- CaIrO3 [Cmcm], (023) surface: r²SCAN surface energy 1.53 J/m²
- Sr$_9$Pb$_3$O$_2$ [P$\bar{3}$m1], (11$\bar{2}$0) facet: r²SCAN surface energy 0.56 J/m²
- HfF [Fm-3m]: r²SCAN formation energy -1.13 eV per atom
- HgCd$_2$Se$_2$S [Cmc2$_1$]: HSEsol calculated least direct gap 1.11 eV, density 6.33 g/cm³, energy above competing phases 19 meV/atom
- AcSnO [P4/nmm], (101) facet: r²SCAN surface energy 0.60 J/m²
- Mo$_8$BC$_7$ [Fm$\bar{3}$m], without spin polarization: r²SCAN density 8.57 g/cm³, cohesive energy 6.42 eV/atom, states at Fermi level 0.561 per eV per atom
- pyrochlore Y2Hf2O7 [Fd-3m]: DD-RSH-CAM with spin-orbit coupling calculated excess of the least direct gap over the band gap by DD-RSH-CAM 0.00 eV
- CaGeO$_3$ perovskite [Pnma]: HSE volume 10.3 Å³ per atom; vs experimental value: volume 10.32 Å³/atom (diffraction)
- ZrRhAs [F$\bar{4}$3m], (100) facet: r²SCAN surface energy 1.83 J/m²
- LaNi$_2$In$_2$ [I4/mmm], (112) facet, without spin polarization: r²SCAN+rVV10 work function 3.91 eV
- CuPS [Pnma], (010) facet: r²SCAN work function 5.28 eV
- Pr2Ni7 [R-3m]: r²SCAN (remark: 4f moments left out) magnetic moment 0.18 μB per atom; vs experimental value: Pr2Ni7 (phase not stated): saturation moment per atom 0.484 μB (probably not fully saturated)
- Ra$_2$AgScO$_4$ [P4/mmm]: G0W0 with spin-orbit coupling calculated band gap 3.35 eV
- SrInReO$_6$ [P$\bar{3}$1c]: HSE calculated least direct gap 3.05 eV
- Mo6Ni7 [R-3m], (11-26) surface: r²SCAN work function 4.58 eV
- Er$_2$Ir$_2$In [Immm]: r²SCAN formation energy -0.90 eV per atom
- LiNb$_2$O$_5$ [Cmcm]: HSE calculated band gap 0.00 eV
- Zr$_2$IrZn [P2$_1$/m]: r²SCAN magnetic moment 0.00 μB per atom
- PbMg$_7$Hg$_4$Zn$_4$S$_{16}$ [I$\bar{4}$]: r²SCANh formation energy -1.05 eV per atom
- Mg$_4$Al$_6$O$_{12}$S [I$\bar{4}$3m]: r²SCAN magnetic moment 0.00 μB per atom
- InGa$_{15}$Ge$_8$S$_8$ [C2]: r²SCANh volume 22.3 Å³ per atom
- CrGeO$_2$ [R$\bar{3}$m], (11$\bar{3}$) facet: r²SCAN surface energy 0.92 J/m²
- TiIr [Cmmm], (110) surface: r²SCAN surface energy 1.93 J/m²
- Nb$_5$Al$_3$C [P6$_3$/mcm]: r²SCAN magnetic moment 0.00 μB per atom